Calculated properties

Q: What does GGA-PBEsol give for Rb2KAsF6 (Fm-3m) (+1.5% shear strain between [001] and [110])?
A: The computed minimum vertical band gap is 4.472 eV.

Task: estimate the GGA-PBE result for GeSiO₄ (C222₁, orthorhombic) (under uniaxial strain of +2% in the [001] direction, other dimensions fixed).
Answer: computed minimum vertical band gap 4.190 eV

Q: What does HSE06@PBE give for SiGeC14 (Imm2) (-0.75% biaxial strain in the (100) plane)?
A: The computed minimum vertical band gap is 2.707 eV.

Q: What does HSE06@PBE give for orthorhombic CaH₂?
A: The computed minimum vertical band gap is 5.013 eV.

Q: What does PBE0@PBE give for Mg₄Si₃GeN₈ (P1, triclinic)?
A: The computed minimum vertical band gap is 6.204 eV.

As measured, unstrained HfO2 (monoclinic, P21/c) has a smallest direct gap of 5.61 eV (powder, 300 K, diffuse reflectance).
Task: estimate the HSE06@PBE result for HfO₂ (P4₂/nmc, tetragonal) (-2.4% (100) biaxial strain).
Answer: computed minimum vertical band gap 6.463 eV

In experiments on unstrained TiBaO3 (Pm-3m), the band gap is 3.41 eV (thermal gap from high-temperature equilibrium conductivity (above 600 C), conductivity minimum vs PO2).
Task: estimate the HSE result for cubic perovskite TiBaO₃ (+3% (001) biaxial strain).
Answer: computed minimum vertical band gap 3.035 eV

Q: What does AM05 give for GaInSTe (Pm, monoclinic) (under biaxial strain of +2.4% in the (001) plane, other dimensions fixed)?
A: The computed minimum vertical band gap is 1.040 eV.

Task: estimate the PBE0@PBE result for SnHfS₄ (Imma, orthorhombic) (-1.5% (010) biaxial strain).
Answer: computed minimum vertical band gap 1.519 eV

Task: estimate the HSE result for xenotime-type ScPO₄ (under biaxial strain of +1% in the (001) plane, other dimensions fixed).
Answer: computed minimum vertical band gap 6.926 eV

Q: What does GGA-PBE give for MgGeNAs (P3m1, trigonal)?
A: The computed minimum vertical band gap is 0.906 eV.

Experimentally, Zn0.8Mg0.2O (alloy, Fm-3m) has a smallest direct gap of 4.73 eV (film, abstract says band gap).
Task: estimate the r²SCAN result for Zn₄MgO₅ (I4̄m2, tetragonal).
Answer: computed minimum vertical band gap 1.474 eV

Q: What does GGA-PBEsol give for Li₃PS₄ (I4̄2m, tetragonal) (uniaxial strain ∥ [110]: -2%)?
A: The computed minimum vertical band gap is 2.763 eV.

Q: What does HSE06@PBE give for SnGeSi₄N₈ (Pm, monoclinic)?
A: The computed minimum vertical band gap is 4.146 eV.

Task: estimate the HSE06@PBE result for GeSi₄C₅ (P3m1, trigonal).
Answer: computed minimum vertical band gap 3.896 eV

Task: estimate the AM05 result for BeNaAs (P6₃/mmc, hexagonal) (P63mc before relaxation).
Answer: computed minimum vertical band gap 1.637 eV